With DFT-PBEsol, we obtain for D019 Al₃Ti (remark: without LO-TO splitting) a top optical phonon of 359 cm-1. Calculations on C₆Ca₃Mg in Pm with PBEsol+D3(BJ) (remark: doubtful: it includes the strain energy of another functional's geometry) yield an energy of mixing from Mg2C3 and Ca2C3 in the Pnnm structure of 11.78 meV/atom. Calculations on INaO₃ in Pmn2₁ with MACE-MPA-0 (machine-learned potential) (remark: doubtful: it relaxed to a cell whose proportions differ from the given one's by over 8%) yield a volume of 19.7 Å³/atom. Experiment gives INaO3 (Pna21) a volume of 14.94 Å³/atom (diffraction). With DFT-PBEsol, we obtain for Ga4Sb3P in P-43m (-3% uniaxial strain along [111]) a volume of 25.8 Å³/atom.